VTcCl6 (P-1), transition: Néel by r²SCAN linear response → Curie-Weiss temperature from linear response -365 K, linear-response magnon bandwidth W 54 meV, magnon velocity from linear response 20.5 km s⁻¹
MgF2 (Im-3m) by DFT (PBE) → average volume per atom 33 Å³/atom; vs lab value: MgF2 (P42/mnm): volume = 10.73 Å³/atom (diffraction)
SnSiO3(SeO4) (P1) by r²SCANh → magnetic moment per atom 0.0 μB per atom
NaZn2InSe4 (R-3m) by r²SCAN+rVV10 → modulus of volume elasticity 53 GPa, shear elastic modulus 25 GPa, Young's modulus 65 GPa